Simulation summary

Task: estimate the DFT (LDA) result for rhombohedral Zr3TiN4 (R-3m) (compare: mixture).
Answer: volume V calculated within the local density approximation (LDA) 10.96 Å³ per atom and LDA formation energy -2.107 eV/atom

Measurements on Bi2Fe4O9 (Pbam) find a volume of 13.43 Å³/atom (diffraction).
Task: estimate the DFT (LDA) result for mullite-type Bi2Fe4O9 (compare: mixture).
Answer: volume V calculated within the local density approximation (LDA) 12.54 Å³ per atom, LDA formation energy -1.406 eV/atom and maximum local magnetic moment (LDA) 3.16 μB

As measured, MnRh (Pm-3m) has a volume of 14.20 Å³/atom (diffraction).
Q: What does DFT (LDA) give for B2 MnRh (compare: elements)?
A: The volume V calculated within the local density approximation (LDA) is 12.83 Å³ per atom, the LDA formation energy is 0.092 eV/atom and the maximum local magnetic moment (LDA) is 3.20 μB.

Task: estimate the DFT (LDA) result for Ta4N5 (I4/m) (compare: mixture).
Answer: volume V calculated within the local density approximation (LDA) 10.81 Å³ per atom and LDA formation energy -1.475 eV/atom

Q: What does DFT (LDA) give for orthorhombic Zr3GeN (Cmcm) (compare: mixture)?
A: The volume V calculated within the local density approximation (LDA) is 16.12 Å³ per atom and the LDA formation energy is -1.388 eV/atom.

Measurements on GeTe (R3m) find a formation enthalpy of -49.5 kJ/mol (powder, 298 K). Measurements on GeTe (Fm-3m) find a volume of 27.27 Å³/atom (diffraction).
Q: What does DFT (LDA) give for alpha-GeTe (R3m) (compare: structure)?
A: The volume V calculated within the local density approximation (LDA) is 25.57 Å³ per atom and the LDA formation energy is -0.089 eV/atom.